DFT results

At the HSE06@PBE level, 4H-SiC in P63mc shows a calculated bandgap of 3.19 eV. Experimentally, it has a band gap of 3.27 eV (4H).

At the LAK level, SrTiTe3 in P63/mmc shows a calculated bandgap of 0.00 eV.

At the PBEsol level, AgGaO2 in I-42d, no. 122 shows a calculated bandgap of 0.00 eV. As measured, AgGaO2 (β, cristobalite type) has a band gap of 2.18 eV.

According to revPBE, S2Sn in Fdd2, no. 43 has a calculated bandgap of 1.88 eV. As measured, S2Sn (2H polytype, hexagonal layered, P-3m1) has a band gap of 2.48 eV (single crystal, 0 K, FTIR optical absorption).

According to rSCAN, an atomically thin sheet of paraguanajuatite (Bi2Se3) (1-layer) has a calculated bandgap of 1.20 eV. As measured, Bi2Se3 (tetradymite-type layered, R-3m) has an optical gap of 0.82 eV (few layers, film, 2 layers, optical absorption).

According to RPBE, GeSi3Ti2 in C2, no. 5 has a calculated bandgap of 0.00 eV.

According to HSE06@PBE, Te8S in C2 has a calculated bandgap of 0.54 eV.

At the PBE level, 3R-CuLaO2(11-20) (thickness t = 5.8 Å) shows a calculated bandgap of 1.73 eV.

At the vdW-DF-cx level, the (010) surface of V2TaMoC4 in C2/m (6.0 Å film) shows a calculated bandgap of 0.00 eV.

At the r²SCAN level, pyrite-type CoTe2(110) (thickness t = 4.4 Å) shows a calculated bandgap of 0.00 eV. Measurements on bulk CoTe2 (Pnnm) find a band gap of 0 eV (a metal, no gap).

At the HSE06 level, an atomically thin sheet of BiGeSbSe4 in R3m, no. 160 (1-layer) shows a calculated bandgap of 0.44 eV.

At the PBE level, Ge2IrNi3Si2(100) in I4mm, no. 107 (thickness t = 6.9 Å) shows a calculated bandgap of 0.00 eV.

According to HSE06@PBE, chalcopyrite AgAlSe2(110) (thickness t = 4.2 Å) has a calculated bandgap of 3.50 eV. Measurements on bulk AgAlSe2 (chalcopyrite, I-42d) find a band gap of 2.55 eV.

At the WC level, a sheet of 1T-TiSe2 in P-3m1 (2 layers) shows a calculated bandgap of 0.00 eV. In the lab, TiSe2 (normal phase, 2 trilayers, P-3m1) shows a band gap of 0.05 eV (few layers, film, 2 layers, 300 K, ARPES lineshape fitting).

According to HSE06@PBE, the (11-20) surface of AlB2P2Sb in P3m1 (7.2 Å film) has a calculated bandgap of 0.97 eV.

According to PBE+D3(BJ), alpha-Ga2O3(0001) in R-3c, no. 167 (thickness t = 6.8 Å) has a calculated bandgap of 2.84 eV. Measurements on bulk Ga2O3 (α, corundum, R-3c) find a band gap of 5.1 eV.